Hg2SeTe (R3m); r2SCAN+D3(BJ); calculated E_gap 0.0 eV
Al4GaIn3O12 (No. 146), at 10 GPa; PBE; calculated E_gap 3.0 eV
ordered Ge0.5Si4.5C (No. 8), +3% biaxial strain in the (010) plane, other dimensions held; AM05; calculated E_gap 0.0 eV
ZrCu (No. 221), +3% biaxial strain in the (111) plane; LDA; calculated E_gap 0.0 eV
HfSnZn2O6 (No. 146); PBEsol; calculated E_gap 2.4 eV
Na3WN3 (Cc), +0.5% biaxial strain in the (010) plane; r²SCAN; calculated E_gap 2.0 eV
MgGeN2 (No. 156), -2% biaxial strain in the (0001) plane; r²SCAN; calculated E_gap 0.8 eV; vs measured: MgGeN2 (Pna21): band gap 4.28 eV (film, optical transmittance)
hexagonal La2O3, -1% uniaxial strain along [0001]; r2SCAN+D3(BJ); calculated E_gap 4.2 eV; vs measured: unstrained La2O3 (P-3m1): band gap 5.4 eV (single crystal, optical absorption edge)
Pd2Lu (No. 139); TPSS; calculated E_gap 0.0 eV
AlGa2BN4 (No. 8); PBE; calculated E_gap 2.7 eV
GeSi2O6 (No. 5), +1.6% biaxial strain in the (100) plane; PBE; calculated E_gap 4.8 eV
WSiC2 (P63mc); LDA; calculated E_gap 0.0 eV